| Crystal | Symmetry | System | Method | Result | experiment |
|---|---|---|---|---|---|
| FeTlSe₂ | I4̄2d, tetragonal | - | r2SCAN | volume 28.3 Å³/atom | FeTlSe2 (C2/m): volume 25.75 Å³/atom (diffraction) |
| defect chalcopyrite CdGa2S4 | I-4 | - | r2SCAN | calculated band gap 2.72 eV | band gap 3.44 eV (single crystal, photoelectric measurements) |
| RbHClF | R3m, rhombohedral | - | r2SCAN, of the electrons alone, at long wavelengths | refractive index 1.374; birefringence 0.052 | - |
| MgNiPdSn | F-43m | - | anisotropic Eliashberg theory in PBEsol | superconducting temperature by anisotropic Eliashberg theory 0.6 K | - |
| BeCu | P2₁3, cubic | - | r2SCAN | energy of formation -0.03 eV/atom | - |
| Bi₃Zr₅Se | P6₃/mcm, hexagonal | - | r2SCAN | volume 22.7 Å³/atom | - |
| Sr₄SiI₄ | C2/m, monoclinic | spin-unpolarized | r2SCAN+rVV10 | density 4.08 g/cm³; cohesive energy 3.56 eV/atom | - |
| ZrSrN₂ | P6₃/mmc, hexagonal | - | r2SCAN | density 5.93 g/cm³; energy above competing phases -87 meV/atom; cohesive energy 5.83 eV/atom | - |
| IrRaB | Cmce, orthorhombic | - | r2SCAN | density 10.43 g/cm³; cohesive energy 5.34 eV/atom; states at Fermi level 0.301 per eV per atom | - |
| AgO | P4/mbm | - | r2SCAN | least plasma energy over polarisations 2.30 eV; share of sunlight that a flat surface absorbs 57 %; transmittance of daylight through a film 200 nm thick 3 % | - |
| ReW₂Si₂ | P4/mbm, tetragonal | - | PET-OMAD, Reuss's bound at 300 K (on a structure that the potential relaxed and DFT didn't) | Reuss bulk modulus at 300 K by a learned potential 261 GPa | - |
| RhSr₂LiH₆ | P4/mmm, tetragonal | - | PBEsol | energy of formation -0.60 eV/atom | - |